DFT results

According to rev-vdW-DF2, ZrTeSe4 (C2/m) (+3% biaxial strain in the (100) plane, other dimensions held) has a harmonic average of the effective mass of holes over crystal directions of 0.513 m_0, an energy relative to the unstrained structure of 16.37 meV/atom and a mean in-plane stress σ_∥ (positive = tensile) of 3.138 GPa. According to PET-OMat-S (machine-learned potential), Fe2Ni7 (P-62m) (+2.4% biaxial strain parallel to (10-10), zero out-of-plane strain) has an energy relative to the unstrained structure of 15.97 meV/atom and a mean in-plane stress σ_∥ (positive = tensile) of 9.073 GPa. According to PBEsol, Ge3Sn8C (P3m1) (+1.5% biaxial strain in the (0001) plane) has a mean density of states in a window of roughly ±0.4 eV centred on E_F of 0.188 states/eV per atom, an energy relative to the unstrained structure of 3.504 meV/atom and a mean in-plane stress σ_∥ (positive = tensile) of 1.398 GPa. According to HSE12s, La2Sc4As2S (Cm) has a mean density of states in a window of roughly ±0.2 eV centred on E_F of 0.670 states/eV per atom. At the MACE-MPA-0 (machine-learned potential) level, BaMgAg2Al (I-4m2) (-0.5% strain applied along the [110] axis) shows a mean atomic volume of 25.4 Å3/atom. According to HSE06, NiTa2Cl12 (P-1) (uniaxial strain ∥ [100]: -3.6%, transverse dimensions constant) (remark: doubtful) has a harmonic average of the effective mass of holes over crystal directions of 1.483 m_0. According to PBEsol, CaTiCl6 (R-3m) has a total (electronic + ionic) dielectric constant of 4.9. According to r2SCANh, Ga4Al2PSb5 (R3) has a calculated min. direct gap of 0.783 eV. According to SevenNet-l3i5 (machine-learned potential), CuZr2Sb3 (P-4m2) ((001) biaxial strain, ε = -1%) has an energy relative to the unstrained structure of 1.581 meV/atom and a mean in-plane stress σ_∥ (positive = tensile) of -1.204 GPa. At the MACE-MPA-0 (machine-learned potential) level, UNi4Al (F-43m) shows a heat of formation of -0.33 eV atom⁻¹. According to r²SCAN, y-yttrium disilicate ((001) biaxial strain, ε = -2%) has a unit cell dimension a of 4.941 Å, a b-axis lattice constant of 7.912 Å, a c lattice constant of 7.465 Å, a ρ_calc of 4.170 g cm⁻³, a ⟨d_NN⟩ of 1.723 Å and a minimum first-shell coordination distance d_min of O of 1.600 Å. When Y2Si2O7 (P21/m) is measured, a = 5.036, b = 8.065, c = 7.327 Å (single crystal, single-crystal X-ray diffraction, on the paper's own axes). When unstrained Y2Si2O7 (phase not stated) is measured, the density is 4.06 g/cm³. According to HSE06, K2NaZnF6 (I4/m) has a heat of formation of -2.39 eV atom⁻¹.